DFT results

At the DFT-PBEsol level, a Hf_Y center in YLuF6 (#10) (substituted fraction x = 1/4) shows a total magnetic moment per cell of 0.997 Bohr magnetons and a maximum site-projected spin moment of 0.680 Bohr magnetons.

According to MS2, the (100) surface of NiCu6 (C2/m) (8.4 Å film) has a work function Φ of 4.63 eV.

At the DFT-PBEsol level, the BaSeS(0 1 0) surface (#9) (film thickness 7.2 Å) shows an EA of 2.65 eV.

According to DFT-PBEsol, Ti2Zn5Rh (I4/mmm) has a ΔHf of -0.26 eV atom⁻¹.

At the GFN1-xTB (tight binding) level, Re substituting for Mo in WMoS3Se (P3m1) (1 in 4) (remark: doubtful: it relaxed to a cell whose proportions differ from the given one's by over 8%) shows a calculated widest gap in the density of states around EF of 0.297 eV and a calculated electronic gap between occupied and empty levels of 0.000 eV.

At the r2SCAN+D3(BJ) level, a two-dimensional structure of alpha-MgCl2 (#166) (3-layer slab) shows a harmonic average of the effective mass of holes over crystal directions of 5.829 mₑ.

According to PBE+D3(BJ), Sb substituting for Sn in ZrSnSe4 (P2/m) (under -3% of biaxial strain in the (100) plane ({0001} on the underlying hexagonal axes), 1 in 4) has a lattice constant a of 6.146 Å, a unit-cell parameter b of 3.657 Å, a c of 6.509 Å, an average bond length at the dopant site (6 nearest neighbors) of 2.722 Å and a ΔV_atom/V_atom of 0.251 %.

Experimentally, GaTe (P63/mmc) has a smallest direct gap of 1.45 eV (film, optical transmission). According to r2SCAN+D4, a two-dimensional structure of epsilon-GaTe (#187) (1-layer slab) has a calculated lowest direct band-gap energy E_dir of 2.358 eV.